{"formula": "indium(II) sulfide", "sg": "No. 166", "case": "two-dimensional crystal, thickness of 4 layers", "experiment": "bulk InS (orthorhombic, Pnnm): band gap 2.11 eV (single crystal, 10 K, optical absorption)", "xc": "HSE06+D3", "calculated energy band gap [eV]": 1.95}
{"formula": "Ti3MoSi4", "sg": "No. 36", "case": "(110) slab, t_film = 11.7 Å", "xc": "HISS+SOC", "remark": "doubtful: it includes the strain energy of another functional's geometry", "surface energy σ [J m⁻²]": 2.29}
{"formula": "TiNb5C3", "sg": "No. 146", "case": "neutral vacant Ti site, 36-site supercell, all Δμ = 0 relative to the elemental phases", "xc": "HSE", "remark": "doubtful: it includes the strain energy of another functional's geometry", "formation energy E_f [eV]": 5.67}
{"formula": "thallium manganese trichloride", "sg": "No. 62", "case": "(010) slab, t_film = 7.5 Å", "xc": "GGA-PBEsol", "IP [eV]": 5.58}
{"formula": "CaAuSb", "sg": "No. 186", "case": "(11-20) slab, t_film = 4.6 Å", "xc": "HSE", "CBM depth below vacuum [eV]": 3.17}
{"formula": "TiNb", "sg": "P4/mmm", "case": "(110) surface, 12.1 Å film", "xc": "r²SCAN+SOC", "surface energy σ [J m⁻²]": 2.13}
{"formula": "MgZn4S3Te2", "sg": "R3m", "case": "(11-20) surface, 8.0 Å film", "xc": "HSE", "surface energy σ [J m⁻²]": 0.18}
{"formula": "NiCu2Sn4", "sg": "R-3m", "case": "Fe substituting for Cu, 1 in 8", "xc": "MACE-MPA-0 (machine-learned potential)", "substitution energy [eV]": 0.35}
{"formula": "dinickel silicide", "sg": "No. 189", "xc": "vdW-DF-cx", "remark": "doubtful: the average over energy may be far from the value at the Fermi level itself, and can even change the other way", "N(E) within ~0.4 eV of EF [states/eV per atom]": 0.425}
{"formula": "YRuSi", "sg": "No. 129", "xc": "HSE", "N(E) within ~0.2 eV of EF [states/eV per atom]": 0.484}
{"formula": "Mg2Pd3Cu3", "sg": "No. 47", "xc": "DFT-LDA", "N(E) within ~0.4 eV of EF [states/eV per atom]": 0.255}
{"formula": "BaRhCu2", "sg": "R-3m", "case": "(11-20) surface, 6.4 Å film", "xc": "HSE", "calculated energy band gap [eV]": 0.00}
{"formula": "Mg4Co3RhSi2", "sg": "Amm2", "xc": "MACE-MPA-0 (machine-learned potential)", "formation energy per atom [eV per atom]": -0.30}
{"formula": "In4Ga2PAs5", "sg": "No. 6", "case": "neutral In-on-Ga antisite (site 1 of 2), 24-site supercell, all Δμ = 0 relative to the elemental phases", "xc": "SevenNet-0 (machine-learned potential)", "formation energy E_f [eV]": 0.26}
{"formula": "D019 WIr3", "case": "Pt dopant on a W site, sublattice concentration 1/6", "xc": "r²SCAN", "substitution energy [eV]": 2.06}
{"formula": "ScRhCoIn", "sg": "No. 216", "case": "(110) slab, t_film = 11.0 Å", "xc": "DFT-LDA", "remark": "doubtful", "N(E) within ~0.2 eV of EF [states/eV per atom]": 0.628}